DFT results

| formula | symmetry | system | method | remark | result | measured |
|---|---|---|---|---|---|---|
| SbAs3Te6 | P21/m | - | PET-MAD-S 1.6 (machine-learned potential) | - | minimum optical phonon frequency ω_min at the Γ point (imaginary modes negative) 18.73 cm^-1 | - |
| Ba2 O5 Y2 | No. 12 | - | HSE | - | calculated minimum vertical band gap 4.549 eV; 50th-percentile optical transition energy 10.13 eV | - |
| In5 Ru6 Sn1 | No. 65 | - | r²SCAN | - | cell length a 4.533 angstrom; b 13.61 angstrom; unit cell dimension c 6.410 angstrom; density 10.91 g/cc; average nearest-neighbor distance ⟨d_NN⟩ 2.755 angstrom; minimum first-shell distance around Sn 2.742 angstrom | - |
| Mn2FePtPd2 | P4mm | -1.5% uniaxial strain along [110] | r²SCAN | not the ground state | cell length a 2.852 angstrom; unit cell dimension c 10.75 angstrom; density 10.90 g/cc; average nearest-neighbor distance ⟨d_NN⟩ 2.668 angstrom; minimum first-shell distance around Fe 2.641 angstrom; maximum first-shell Fe–neighbour separation r_max 2.852 angstrom | - |
| α-NiMoO4 | No. 12 | under biaxial strain of +2.4% in the (100) plane, other dimensions fixed | r2SCAN+rVV10 | - | maximum local spin moment 1.677 μ_B; energy relative to the unstrained structure 13.98 meV per atom; mean in-plane normal stress in the tension-positive convention 7.299 GPa | unstrained NiMoO4 (C2/m): ordered moment 1.45 μB (for Ni, 1.5 K, neutron powder diffraction) |
| W6Mo3Cr3C7N5 | P1 | +1% biaxial strain in the (001) plane | HSE | - | calculated band gap 0.00 eV | - |
| Cd3 Mg2 Te5 | No. 160 | under biaxial strain of +2.4% in the (0001) plane, other dimensions fixed | PET-OMAD-S (machine-learned potential) | - | energy relative to the unstrained structure 10.11 meV per atom; mean in-plane normal stress in the tension-positive convention 1.899 GPa | - |
| K2 O7 Pb1 Sn2 Sr1 | No. 143 | - | vdW-DF3-opt1 | doubtful | hole effective mass (harmonic mean over directions) 5.460 m₀ | - |
| C1 Ca6 Mg2 N1 | No. 123 | P = 0.5 GPa | LDA | - | N(E) within ~0.2 eV of E_F 0.898 states/eV per atom | - |
| CaCoNiGe2 | I-4m2 | -2% biaxial strain in the (001) plane | PET-OMat-S (machine-learned potential) | - | atomic volume 16.3 Å³/atom | - |
| Co1 Ge2 Hf2 Ni1 Si2 | No. 1 | P1 ordering, 50% unlike pairs | HSE | doubtful: it includes the strain energy of another functional's geometry | ΔE_f -0.45 eV/atom | - |
| RuBi4Br2 | I4/m | +3% biaxial strain in the (110) plane | PET-OMat-S+D3(BJ) (machine-learned potential) | doubtful: the cells may differ in a second way, such as a distortion that only some of them made, so their differences needn't come from the stated change | energy relative to the unstrained structure -0.201 meV per atom; mean in-plane normal stress in the tension-positive convention 0.241 GPa | - |
| Ba2PbTe3 | P-3m1 | +1% biaxial strain in the (0001) plane | HSE | - | atomic volume 40.9 Å³/atom | - |
| Ni1 Si4 Ti1 W2 | No. 6 | -1.2% uniaxial deformation along [010] | r²SCAN | - | atomic volume 13.6 Å³/atom | - |
| As1 Au1 Ca1 | No. 187 | +2.4% [1-100] uniaxial strain, lateral dimensions fixed | r²SCAN | - | spectral reflectance at 589 nm 41.66 %; refractive index n (λ = 589 nm) 3.926; k at 589 nm 1.628; refractive index n (λ = 193 nm) 1.698; k at 193 nm 1.521 | - |
| Al6 As1 P3 Sb2 | No. 156 | with the lattice vectors of Ga6P3AsSb2 | r²SCAN | - | elastic stiffness c33 155.7 GPa; elastic stiffness c44 36.94 GPa; Voigt-Reuss-Hill Poisson ratio ν_VRH 0.264; polycrystalline longitudinal sound velocity 6.273 km/s; shear sound speed (polycrystalline) 3.551 km/s; θ_D from the mean sound velocity 410.9 K | - |
| Al7 Co1 Ta2 Ti2 | No. 44 | under biaxial strain of -1.5% in the (001) plane, other dimensions fixed | SOGGA | - | magnetic moment per atom 0.04 Bohr magnetons per atom | - |
| Hf3TaSe8 | P-3m1 | - | r2SCAN+rVV10 | - | cell length a 3.689 angstrom; unit cell dimension c 24.88 angstrom; density 7.634 g/cc; average nearest-neighbor distance ⟨d_NN⟩ 2.648 angstrom | - |
| Cu2HgGeS4 | Ama2 | - | GGA-PBEsol | - | atomic volume 19.8 Å³/atom | Cu2HgGeS4 (I-42m): volume 19.84 Å³/atom (diffraction) |
| C13H12N2O2 | P-1 | +2.4% biaxial strain in the (001) plane | r2SCAN+D4 | - | calculated minimum vertical band gap 2.642 eV | - |
| PtZn | Pmmn | - | SCAN+rVV10 | - | ΔE_f -0.50 eV/atom | - |
| CH3N3O2Se | P-1 | at 8 GPa | r2SCAN+D3(BJ) | - | atomic volume 9.2 Å³/atom | - |
| K1 Se2 V1 | No. 194 | with the lattice vectors of KNbSe2 | MACE-MPA-0 (machine-learned potential) | - | elastic stiffness c44 23.11 GPa; Voigt-Reuss-Hill Poisson ratio ν_VRH 0.257; polycrystalline longitudinal sound velocity 4.216 km/s; shear sound speed (polycrystalline) 2.413 km/s; θ_D from the mean sound velocity 280.5 K | - |
| Sn2 Ta1 | No. 70 | - | r²SCAN | - | atomic volume 22.4 Å³/atom | volume 22.04 Å³/atom (diffraction) |
| Cd4 Sn1 Te5 | No. 166 | - | r2SCAN+SOC | doubtful: it includes the strain energy of another functional's geometry | ΔE_f -0.38 eV/atom | - |
| Ag1 Al1 Rh1 Ti1 | No. 119 | - | r2SCAN-L | - | N(E) within ~0.2 eV of E_F 0.870 states/eV per atom; average electron speed at the Fermi level 2.481 10⁵ m/s | - |
| Co1 Fe3 Ni1 Pt1 | No. 99 | - | AM05 | - | ΔE_f -0.04 eV/atom | - |
| Po1 Se2 | No. 166 | - | rev-vdW-DF2 | - | bulk modulus K 29 GPa | - |
| NiAgCu3 | Cm | - | GGA-PBEsol | - | calculated band gap 0.00 eV | - |
| As2 W1 | No. 36 | - | OFR2 | - | calculated band gap 0.00 eV | - |
| Ba3Mg2Cu2As4 | P-3m1 | +2% uniaxial strain along [11-20] | r²SCAN | - | atomic volume 26.2 Å³/atom | - |
| Co3 Cu2 Ni2 | No. 160 | - | PET-OMat-S (machine-learned potential) | - | ΔE_f 0.04 eV/atom | - |